Simulation summary

formula	space group	functional	cell volume per atom [A^3/atom]	observed
Pd15CrSb4	P4/mmm	r2SCAN	16.0	-
AuCu	I41/amd	r2SCAN	14.6	AuCu (P4/mmm): volume = 14.39 Å³/atom (diffraction)
In9Ir4Mg11	Cmmm	r2SCAN	19.9	-
MgPoO3	Pnma	r2SCAN	12.1	-
CoMn2Si	I4/mmm	r2SCAN	11.4	-
IrAg3Br8	R-3m	r²SCAN+rVV10	26.7	-
C13H15Cl2NO3Ru	P-1	r²SCAN+rVV10	10.3	-
Hf2MoGa	P4/mmm	r2SCAN	18.1	-